{"formula": "monoclinic Li2NiBr5", "sg": "Cm, No. 8", "case": "+0.8% biaxial strain parallel to (010)", "xc": "HSE12", "maximum local spin moment [μB]": 1.153}
{"formula": "hexagonal Zr2SnC", "sg": "P6_3/mmc, No. 194", "case": "lattice fixed to that of Zr2GeC", "xc": "hybrid DFT (HSE06)", "bulk modulus K [GPa]": 208}
{"formula": "trigonal Zr2SnS6", "sg": "P-3m1, No. 164", "xc": "rev-vdW-DF2", "electron effective mass m* [m₀]": 0.53}
{"formula": "hexagonal BaAl2Fe2O7", "sg": "P6_3/m, No. 176", "case": "under 4.5 GPa pressure", "xc": "MACE-MPA-0 (machine-learned potential)", "c44 [GPa]": 60.29, "Voigt-Reuss-Hill Poisson ratio ν_VRH": 0.301, "polycrystalline longitudinal sound velocity [km/s]": 6.774, "polycrystalline shear wave velocity [km/s]": 3.611, "Θ_D (elastic) [K]": 514.4}
{"formula": "orthorhombic VPdPt", "sg": "Fddd, No. 70", "xc": "PET-OMat-S (machine-learned potential)", "polycrystalline shear wave velocity [km/s]": 2.582, "Θ_D (elastic) [K]": 352.1}
{"formula": "La2NiCdO6", "sg": "R-3", "xc": "CHGNet 0.3.0 (machine-learned potential)", "lowest ω_opt(Γ) (< 0 if imaginary) [1/cm]": 84.46}
{"formula": "LiNbO3-type ZnPbO3", "sg": "R3c", "xc": "DFT (PBEsol)", "ρ_calc [g/cc]": 8.719, "average distance from each atom to its closest neighbor [Å]": 2.047, "lattice constant a [Å]": 5.433, "c-axis length [Å]": 14.33, "mean Pb-site bond distance (CN = 6) [Å]": 2.198, "measured": "a = 5.416, c = 14.332 Å (powder, synchrotron X-ray diffraction)"}
{"formula": "Co4Zn3Sn", "sg": "I4/mmm", "case": "on the lattice of Rh4Zn3Sn", "xc": "SCAN+rVV10", "density of states within about 0.2 eV of the Fermi energy [states/eV per atom]": 0.545}
{"formula": "NbSnSe4", "case": "ultrathin sheet, under an in-plane biaxial strain of +2%", "xc": "DFT (r2SCAN)", "average distance from each atom to its closest neighbor [Å]": 2.640, "separation of the outermost nuclei along the surface normal [Å]": 3.035, "d_min(Sn–first shell) [Å]": 2.748, "first-shell Sn bond distance (max.) [Å]": 2.803}
{"formula": "Ta2TiCo9", "sg": "R3m", "xc": "revTPSS", "density of states within about 0.4 eV of the Fermi energy [states/eV per atom]": 1.118}
{"formula": "Pt4Ni5", "sg": "I4/mmm", "case": "+1.6% biaxial strain in the (001) plane", "xc": "DFT (PBEsol)", "calculated energy gap [eV]": 0.00}
{"formula": "orthorhombic Ni2Ru3", "sg": "Immm, No. 71", "xc": "AM05+SOC", "density of states within about 0.2 eV of the Fermi energy [states/eV per atom]": 1.353}
{"formula": "spinel Ni2GeO4", "case": "-1.5% [110] uniaxial strain", "xc": "MACE-MPA-0 (machine-learned potential)", "cell volume per atom [Å³/atom]": 10.3}
{"formula": "tetragonal AgReO4", "sg": "I4_1cd, No. 110", "xc": "DFT (r2SCAN)", "remark": "doubtful: two programs disagree under PBEsol", "directional harmonic mean hole mass ⟨1/m_h*⟩⁻¹ [m₀]": 5.367}
{"formula": "C7H5NO5", "sg": "P-1", "case": "-0.8% biaxial strain in the (100) plane", "xc": "r2SCAN+D3(BJ)", "cell volume per atom [Å³/atom]": 9.5, "measured": "unstrained C7H5NO5 (P-1): volume 10.21 Å³/atom (298 K, diffraction)"}
{"formula": "Ga4B4As6BiSb", "sg": "Pm", "xc": "PET-OMAD-S (machine-learned potential)", "remark": "without LO-TO splitting", "ω_max(Γ) [1/cm]": 643}
{"formula": "orthorhombic ZnS", "sg": "Cmcm, No. 63", "xc": "r2SCAN+rVV10", "cell volume per atom [Å³/atom]": 18.4, "measured": "ZnS (10-layer polytype, P63mc): volume 19.76 Å³/atom (diffraction)"}
{"formula": "cubic Ba2TlNbO6", "sg": "Fm-3m, No. 225", "xc": "DFT (PBEsol)", "remark": "doubtful", "directional harmonic mean hole mass ⟨1/m_h*⟩⁻¹ [m₀]": 0.651}
{"formula": "diamond-cubic Ge", "sg": "Fd-3m", "xc": "GFN1-xTB (tight binding)", "bulk modulus K [GPa]": 69, "measured": "bulk modulus 75 GPa (diamond, 300 K)"}
{"formula": "tetragonal Ag4Ni4Bi", "sg": "I4/mmm, No. 139", "xc": "HSE12s", "magnetic moment per atom [μB per atom]": 0.45}
{"formula": "IrSF", "sg": "P3m1", "xc": "r2SCAN+rVV10", "calculated lowest direct bandgap [eV]": 2.207}
{"formula": "hexagonal Hf2NbB6", "sg": "P6/mmm, No. 191", "xc": "DFT (r2SCAN)", "density of states within about 0.2 eV of the Fermi energy [states/eV per atom]": 0.198, "VRH shear modulus G [GPa]": 233.3, "VRH-averaged elastic modulus E [GPa]": 544.6, "c11 [GPa]": 612.0, "c12 [GPa]": 84.04, "c13 [GPa]": 158.2}
{"formula": "MgLa3N", "sg": "Pmmm", "xc": "DFT (PBEsol)", "density of states within about 0.2 eV of the Fermi energy [states/eV per atom]": 1.105}
{"formula": "CaAuZn", "sg": "Pnma", "xc": "hybrid DFT (HSE06)", "formation enthalpy [eV/atom]": -0.60}
{"formula": "rhombohedral V3Mn4Ge", "sg": "R-3m, No. 166", "xc": "DFT (r2SCAN)", "remark": "doubtful", "formation enthalpy [eV/atom]": -0.29}
{"formula": "rhombohedral Lu4Sb2BiAs", "sg": "R3m, No. 160", "case": "R3m atomic arrangement with 30% mixed pairs", "xc": "PET-OMAD-S (machine-learned potential)", "remark": "doubtful: it relaxed to a cell whose proportions differ from the given one's by over 8%", "bulk modulus K [GPa]": 53}
{"formula": "PtCu6Al7", "sg": "P2/m", "xc": "MACE-MPA-0 (machine-learned potential)", "remark": "doubtful: it relaxed to a cell whose proportions differ from the given one's by over 8%", "formation enthalpy [eV/atom]": -0.30}
{"formula": "monoclinic CrPt3Se8", "sg": "C2/m, No. 12", "xc": "DFT-LDA", "magnetic moment per atom [μB per atom]": 0.22}
{"formula": "MgZrSi2O7", "sg": "C2", "xc": "DFT (r2SCAN)", "directional harmonic mean hole mass ⟨1/m_h*⟩⁻¹ [m₀]": 2.504}
{"formula": "monoclinic AuSbSe", "sg": "C2/m, No. 12", "case": "under 6 GPa pressure", "xc": "r2SCAN+D4", "density of states within about 0.2 eV of the Fermi energy [states/eV per atom]": 0.274}
{"formula": "alpha-CdP2", "case": "under 2 GPa pressure", "xc": "DFT (PBEsol)", "cell volume per atom [Å³/atom]": 22.1, "measured": "CdP2 (Pna21) at ambient pressure: volume 23.07 Å³/atom (diffraction)"}
{"formula": "orthorhombic Hf3ZrC3N", "sg": "Amm2, No. 38", "xc": "DFT (PBEsol)", "density of states within about 0.2 eV of the Fermi energy [states/eV per atom]": 0.179}